DFT results

In experiments on TiRu (Pm-3m), a = 3.067 Å (diffraction). Within PBEsol, CsCl-type TiRu is found to have a cell parameter a of 3.046 Å. Sc/F co-substituted polar orthorhombic HfO2, Sc at 12.5% of the cation sublattice and F at 6.25% of the anion sublattice (stress-free, one quasi-random Hf28Sc4O60F4 cell) was studied in HSE06 (remark: not checked against measurements), where its a-axis lattice constant equals 5.242 Å, its unit-cell edge b equals 5.034 Å and its lattice constant c equals 5.074 Å.